Benchmark for C7H5Cl2NO (Cc)

Volume. Calculations give 11.85 Å³/atom with r2SCAN+rVV10. Experiment gives 12.56 Å³/atom (213 K, diffraction).